NiAl7 (P-6m2) by rSCAN -> density of states within about 0.2 eV of the Fermi energy 0.360 states/eV per atom
trigonal Te, +2.4% [1-100] uniaxial strain, lateral dimensions fixed by DFT (PBE) (remark: without LO-TO splitting) -> highest-frequency Γ mode without LO–TO splitting 132 cm-1 [observed: unstrained Te (trigonal, P3121): highest zone-centre phonon = 140 cm⁻¹ (300 K, Raman scattering)]
Pb2ZrTiO6 (Fm-3m) by MACE-MPA-0 (machine-learned potential) -> cell volume per atom 13.6 Å^3/atom
MnPd2Sb (P4/mmm), spin-restricted by DFT (PBE) (remark: doubtful) -> density of states within about 0.4 eV of the Fermi energy 1.483 states/eV per atom
In2Ga3AlP6 (Cm), uniaxial strain ∥ [010]: +1.5% by DFT (PBEsol) -> cell volume per atom 22.0 Å^3/atom
CsVSi2O6 (Pmn21) by PBE+U -> cell volume per atom 16.0 Å^3/atom
PdCu3InBi (P-6m2), at p = 8 GPa by r2SCAN meta-GGA -> volumetric strain -6.720 %
ReMoO5 (Cc), at 4 GPa by r2SCAN meta-GGA (remark: doubtful: the average over energy may be far from the value at the Fermi level itself, and can even change the other way) -> density of states within about 0.4 eV of the Fermi energy 0.352 states/eV per atom
ordered Pd2Ge0.5Si0.5 (P-6m2), with the lattice vectors of Ni4GeSi by DFT (PBE) -> density of states within about 0.2 eV of the Fermi energy 0.336 states/eV per atom
ordered W0.5Mo0.5Se2, 2D form, in-plane strain: +1.5%, biaxial by Stillinger-Weber (force field) -> strain energy per atom 6.217 meV atom⁻¹, mean normal membrane stress (tension positive) 2.048 N/m
ordered AlP0.4As0.6 (Imm2) by PET-MAD-S 1.6 (machine-learned potential) (remark: without LO-TO splitting) -> highest-frequency Γ mode without LO–TO splitting 434 cm-1
HgFeAl4O8 (F-43m) by DFT (PBEsol) -> cell volume per atom 10.3 Å^3/atom
CsSnClI2 (Pmmm), uniaxial strain ∥ [010]: -1.5% by PBE+D3(BJ) -> hole conductivity effective mass (directional harmonic mean) 0.335 m0, strain energy per atom 1.689 meV atom⁻¹, stress along the uniaxial loading direction (positive for tension) -0.923 GPa
HfSi3C2Ge2 (Cm) by DFT (PBEsol) -> cell volume per atom 14.5 Å^3/atom
TiTaCo6 (P4/mmm) by DFT (PBE) -> cell volume per atom 12.0 Å^3/atom
MgZn2Se3 (Imm2) by GLLB-SC -> hole conductivity effective mass (directional harmonic mean) 0.381 m0
Sc2In2AlN5 (R3m) by DFT (PBEsol) -> calculated direct band gap 1.509 eV
IrCuAl (P3m1), with the lattice vectors of CoCuAl by DFT (PBE) -> density of states within about 0.2 eV of the Fermi energy 0.445 states/eV per atom, mean Fermi velocity ⟨vF⟩ 5.681 10⁵ m/s
Cs2SnBr3I3 (Fmm2), under biaxial strain of +1.2% in the (100) plane by PET-MAD-S 1.6+D3(BJ) (machine-learned potential) -> cell volume per atom 39.6 Å^3/atom
ilmenite-type MgSiO3, uniaxial strain ∥ [0001]: +1% by PET-OMat-S (machine-learned potential) -> minimum optical phonon frequency ω_min at the Γ point (imaginary modes negative) 258.3 cm-1
ordered In0.5Ga0.5Se (P-3m1) by PBE+D3(BJ) -> formation energy -0.49 eV/atom
PbWS3Se (P3m1), at p = 3 GPa by DFT-LDA -> density of states within about 0.2 eV of the Fermi energy 0.611 states/eV per atom
Sc2AlN3 (P-3m1), uniaxial strain ∥ [11-20]: -1% by r2SCAN meta-GGA -> strain energy per atom 1.286 meV atom⁻¹, stress along the uniaxial loading direction (positive for tension) -4.019 GPa
TaAl5 (P-3m1) by DFT (PBEsol) -> theoretical density 5.282 g/cm3, mean nearest-neighbour distance 2.817 Å, average distance from the Ta site to its 12 nearest neighbors 2.854 Å
NiOCl, 2D form by DFT (PBEsol) -> density of states within about 0.2 eV of the Fermi energy 0.740 states/eV per atom
ZnTlGe (P63mc) by PET-MAD-S 1.6 (machine-learned potential) -> Voigt–Reuss–Hill shear modulus 9.65 GPa, polycrystalline Young's modulus (Hill) 26.91 GPa, elastic tensor component C11 82.70 GPa, elastic tensor component C12 38.46 GPa, elastic tensor component C13 21.32 GPa, elastic tensor component C33 63.36 GPa
Ga6Al2P7As (P3m1), under biaxial strain of +0.75% in the (0001) plane by DFT (PBEsol) -> cell volume per atom 20.7 Å^3/atom
Cu2O (Pn-3m) by DFT-LDA -> calculated band gap Eg 0.74 eV [observed: band gap = 2.1 eV (298 K)]
SnZn3O4 (Cm) by DFT-LDA -> calculated band gap Eg 0.75 eV
Pd2BiAs (P-6m2), with the lattice vectors of Pd2BiSb by vdW-DF-cx -> DOS(EF) 0.547 states/eV per atom, mean Fermi velocity ⟨vF⟩ 6.855 10⁵ m/s
ZrPb4Ge5 (I-4) by r2SCAN meta-GGA -> cell volume per atom 31.4 Å^3/atom
FeNi3B2 (Fmm2), +3% uniaxial strain along [010] by DFT (PBEsol) (remark: not the ground state) -> maximum distance from B to its first-shell neighbors 2.166 Å, mean transverse normal strain -0.811 %